First-principles data

Compound; Space group; Theory; Remark; Result; experiment
potassium cobalt oxide (KCoO2); I-42d, #122; hybrid DFT (HSE06); -; Eg^HSE06 2.78 eV; -
Ba4CaMn2MoO12; R3m, #160; r2SCAN+U; -; theoretical band-gap energy 2.37 eV; -
CuAuIn2Se4; P-42m; r2SCAN+rVV10; -; cell volume per atom 25.9 A^3/atom; -
CrTcI6; P42/m; r2SCAN+rVV10; -; formation energy -0.36 eV per atom; -
FePdCu intermetallic; P3m1, #156; DFT (r2SCAN); -; cell volume per atom 13.1 A^3/atom; -
Mn4Ni3Pt intermetallic; P4/mmm, #123; DFT (r2SCAN); -; "theoretical density 9.39 g/cm^3; ΔE vs. competing phases 33 meV atom⁻¹; energy of cohesion 4.44 eV per atom; Fermi-level density of states 0.32 per eV per atom"; -
matlockite-type PbBrF; -; DFT (r2SCAN); -; cell volume per atom 22.5 A^3/atom; volume = 22.10 Å³/atom (diffraction)
B4C3; P63/m, #176; DFT (r2SCAN); -; formation energy 0.08 eV per atom; -
magnesium platinum hydride (MgPtH6); R-3, #148; DFT (r2SCAN); -; magnetic moment per atom 0.00 μB/atom; -
Cs3Pr2AuTe4; P-3m1; DFT-PBE; 4f moments left out; magnetic moment per atom 0.00 μB/atom; -
magnesium aluminum chromium oxide (Mg2AlCr3O8); R-3m, #166; r2SCAN+U; -; "theoretical density 4.20 g/cm^3; ΔE vs. competing phases 0 meV atom⁻¹"; -
Ba2Mn3As3F; P4/mmm, #123; r2SCAN+rVV10; -; magnetic moment per atom 0.00 μB/atom; -
thallium silver selenide (TlAg5Se3); P4/nbm, #125; hybrid DFT (HSE06); -; theoretical band-gap energy 0.15 eV; -
nickel cobalt sulfide (NiCo2S2); C2, #5; DFT (r2SCAN); -; "maximum magnetic moment on an individual atom 1.14 μ_B; saturation magnetic polarisation Js 0.00 T; abs((N_↑ − N_↓)/(N_↑ + N_↓)) at EF 0.0 %; energy gain of the FM state over the most stable alternative spin configuration -50.2 meV per magnetic atom"; -
VMn6Ge6; Immm; DFT (r2SCAN); -; magnetic moment per atom 0.84 μB/atom; -
potassium gold telluride (KAuTe); Cmcm, #63; rev-vdW-DF2; -; cell volume per atom 34.6 A^3/atom; KAuTe (P63/mmc): volume = 30.36 Å³/atom (diffraction)
FeBe4Al intermetallic; F-43m, #216; DFT (r2SCAN); -; "maximum magnetic moment on an individual atom 1.81 μ_B; saturation magnetic polarisation Js 0.00 T; abs((N_↑ − N_↓)/(N_↑ + N_↓)) at EF 0.0 %; energy gain of the FM state over the most stable alternative spin configuration -121 meV per magnetic atom"; -
PdICl; P3m1, #156; r2SCAN+rVV10; -; "theoretical density 5.20 g/cm^3; ΔE vs. competing phases 47 meV atom⁻¹; energy of cohesion 2.85 eV per atom"; -
rutile VO2; P42/mnm, #136; hybrid DFT (HSE06); -; "theoretical direct band gap 2.08 eV; theoretical density 4.75 g/cm^3"; density = 4.65 g/cm³ (tetragonal, theoretical density)
Li3Ag3Sb2S6; P1, #1; r2SCAN+rVV10; -; "theoretical density 4.48 g/cm^3; ΔE vs. competing phases 28 meV atom⁻¹; energy of cohesion 3.37 eV per atom"; -
PtSbTe; P213; r2SCAN+rVV10; -; "theoretical density 10.40 g/cm^3; ΔE vs. competing phases 48 meV atom⁻¹; energy of cohesion 4.24 eV per atom; Fermi-level density of states 0.43 per eV per atom"; -
Mg2PoTe; Pbam, #55; r2SCAN+rVV10; -; formation energy -0.86 eV per atom; -
BeMnAl2O6; P-1; r2SCAN+U, at 300 K with vibrations; -; atomic volume at room temperature with phonon contributions (r2SCAN+U) 8.60 A^3/atom; -
thulium rhodium arsenide (TmRh6As4); P-6m2, #187; DFT (r2SCAN); 4f moments left out; magnetic moment per atom 0.00 μB/atom; -